Calculated properties

[r2SCAN] ZnTi3N2 (P63/mmc), (10-11) surface: surface energy per unit area = 1.90 J m⁻²
[derived from AMSET without the carriers' screening of phonons (r2SCAN's bands fitted to HSE06's, with spin-orbit coupling), and from the phonons' Boltzmann equation (r2SCAN+U)] bismuth nickel oxide (Bi2NiO4) (P4/ncc, #130), temperature: 300: p-type zT_max at 600 K with κ_lat extrapolated from 300 K = 0.12
[Boltzmann equation in r2SCAN] ZnBeSi2N4 (I-4, #82), temperature: 300, grain: 20: lattice thermal conductivity (κ_xx + κ_yy + κ_zz)/3 at 300 K (r2SCAN, BTE) = 53.20 W m-1 K-1, lowest directional κ_L at 300 K (r2SCAN, phonon BTE) = 49.81 W m-1 K-1, ratio of largest to smallest principal lattice thermal conductivity at 300 K from the phonon Boltzmann equation at the r²SCAN level = 1.20, average frequency-normalised phonon linewidth at 300 K (Boltzmann transport, r2SCAN) = 0.36 %, relative coherence contribution to the lattice thermal conductivity at 300 K (BTE, r2SCAN) = 0.22 %, average lattice thermal conductivity at 300 K for a grain size of 20 nm (r2SCAN) = 9.5 W m-1 K-1
[r2SCAN+U+rVV10] vanadium(IV) fluoride (Pmna, #53): average volume per atom = 12.1 A^3/atom [experiment: VF4 (P21/c): volume 12.83 Å³/atom (diffraction)]
[r2SCANh] Cs3(P2O2F10)(PF6) (P-1, #2): average volume per atom = 16.3 A^3/atom
[Meep, on r2SCAN with the gap of HSE06] zinc-blende cuprous iodide: 193 nm extinction ratio as a wire-grid polarizer = 37.5 dB, wire-grid polarizer transmittance at 193 nm = 29 %
[r2SCAN] (213)-oriented manganese germanium nitride surface (I-42d, #122) (remark: may be polar): surface energy per unit area = 1.99 J m⁻²
[r2SCAN] half-Heusler LuNiBi (F-43m), (210) surface, no spin: surface energy per unit area = 1.35 J m⁻²
[r2SCAN] Tl2SbTe (Fm-3m, #225): magnetization M = 0.00 μ_B/atom
[r2SCAN+rVV10] SrGe2S2 (P-3m1): shear modulus = 26 GPa, Young's modulus of elasticity = 66 GPa
[r2SCAN] Ta-Cu compound TaCu3 (P4/nmm, #129): magnetization M = 0.00 μ_B/atom
[r2SCAN] LiTb2Ni6Al7Si2 (Cmmm): mass density = 5.74 g/cm³, formation energy with respect to competing phases = 61 meV per atom, N(E_F) = 0.31 per eV per atom
[r2SCAN] BaSr3Sc2Ga2O10 (P-62c, #190): calculated VBM–CBM gap = 3.09 eV
[r2SCAN+rVV10] CuPtO2 (Pmna), (111) surface: surface energy per unit area = 1.48 J m⁻²
[r2SCAN+rVV10] Li-Mg-Cd-Bi compound Li3Mg2CdBi3 (Imm2, #44): magnetization M = 0.00 μ_B/atom
[r2SCAN+rVV10] Ta2AsTe (P-6m2): enthalpy of formation = -0.26 eV/atom